Q: What does PBE give for YScO3 [#10] (-0.5% biaxial strain in the (001) plane)?
A: The longest distance from O to its first shell of neighbours is 2.875 Å and the strain normal to the (001) plane is 0.560 %.

Q: What does optB88-vdW give for PtCoSi [#194]?
A: The energy of formation is -0.34 eV per atom.

Q: What does rev-vdW-DF2 give for SnCdO2 [Cm]?
A: The hole mass (harmonic mean over directions) is 3.256 m_e.

Task: estimate the PBEsol result for Zn2As2O7 [#12].
Answer: mean electron mass 0.28 electron masses

Task: estimate the SevenNet-l3i5 (machine-learned potential) result for YCd4SbO4 [P4/mmm] (on the lattice of YCd4AsO4).
Answer: elastic constant C44 12.14 GPa, Poisson's ratio (Hill average) 0.407, longitudinal speed of sound in a polycrystal 4.268 km/s, transverse speed of sound in a polycrystal 1.688 km/s and elastic Debye temperature 220.2 K

Experimentally, LaMnO3 (R-3c) has a volume of 11.60 Å³/atom (diffraction).
Task: estimate the PBE result for LaMnO3 [#167].
Answer: volume 12.2 Å³ per atom

Task: estimate the PET-OMat-S (machine-learned potential) result for In2GaSbAs2 [Cm].
Answer: bulk modulus 46 GPa

Q: What does MACE-MPA-0 (machine-learned potential) give for MnFePb4 [#97]?
A: The bulk modulus is 53 GPa.

Task: estimate the PBE result for W2PdNi [#47].
Answer: density 15.24 g/cm³, mean distance to the nearest neighbour 2.631 Å, lattice constant a 2.694 Å, lattice constant b 3.980 Å, lattice constant c 5.412 Å and mean distance from the Pd site to its 12 nearest neighbours 2.762 Å

Q: What does PBE give for MgZnO2 [#160] (-1.5% biaxial strain in the (0001) plane)?
A: The lattice constant a is 3.221 Å, the lattice constant c is 16.07 Å, the density is 4.197 g/cm³, the mean distance to the nearest neighbour is 1.979 Å, the shortest distance from Zn to its first shell of neighbours is 1.994 Å and the longest distance from Zn to its first shell of neighbours is 1.999 Å.

Q: What does PBE give for Ge5SnN8 [Pm]?
A: The mean distance from the Sn site to its 4 nearest neighbours is 2.004 Å.

Task: estimate the r2SCAN result for BaSnTi2O6 [#25] (remark: doubtful).
Answer: mean electron mass 0.88 electron masses

Q: What does vdW-DF-C09 give for Rb2Se3 [Cmc21] (-2.25% uniaxial strain along [010])?
A: The mean electron mass is 0.52 electron masses.

Task: estimate the PBE result for Fe4NiB2As [#140].
Answer: net moment 0.82 μB per atom

Task: estimate the LDA result for Na2Hg2CSe [P-6m2].
Answer: lattice constant a 4.312 Å, lattice constant c 7.756 Å, density 7.156 g/cm³ and mean distance to the nearest neighbour 2.645 Å

Task: estimate the HSE06@PBE result for PbSi5C6 [#157].
Answer: calculated band gap 2.97 eV

Q: What does PBE give for Co4NiSi10 [#166]?
A: The volume is 12.9 Å³ per atom.

Task: estimate the PBEsol result for HfZr4N5 [#87].
Answer: lattice constant a 7.185 Å, lattice constant c 4.537 Å, density 8.698 g/cm³, mean distance to the nearest neighbour 2.252 Å, shortest distance from N to its first shell of neighbours 2.235 Å and longest distance from N to its first shell of neighbours 2.298 Å

Task: estimate the SevenNet-0 (machine-learned potential) result for Cu3Au2Ag3Sn4 [P2/m].
Answer: volume 19.3 Å³ per atom

In experiments on unstrained BaTiO3 (cubic perovskite, Pm-3m), the density is 6 g/cm³ (approximate). In experiments on unstrained BaTiO3 (cubic, Pm-3m), a = 4.01 Å (above 120 C).
Q: What does PBEsol give for cubic BaTiO3 [Pm-3m] (+1.5% uniaxial strain along [111])?
A: The lattice constant a is 3.984 Å, the density is 6.123 g/cm³, the mean distance to the nearest neighbour is 2.154 Å, the shortest distance from O to its first shell of neighbours is 1.992 Å, the longest distance from O to its first shell of neighbours is 1.992 Å and the mean transverse strain is -0.311 %.

Task: estimate the PBE result for anatase VO2 (on the lattice of TiO2).
Answer: mean distance to the nearest neighbour 1.955 Å and mean distance from the V site to its 6 nearest neighbours 1.956 Å

Q: What does r2SCAN give for SnSi2 [#119] (+1.6% biaxial strain in the (110) plane)?
A: The lowest optical phonon at the zone centre (negative if imaginary) is 70.59 cm⁻¹.

Task: estimate the PBEsol result for GeSi5 [C2/m].
Answer: volume 20.4 Å³ per atom

Task: estimate the PBEsol result for Cr2WMoN4 [#25] (+0.75% biaxial strain in the (001) plane).
Answer: longest distance from N to its first shell of neighbours 2.156 Å and strain normal to the (001) plane -0.367 %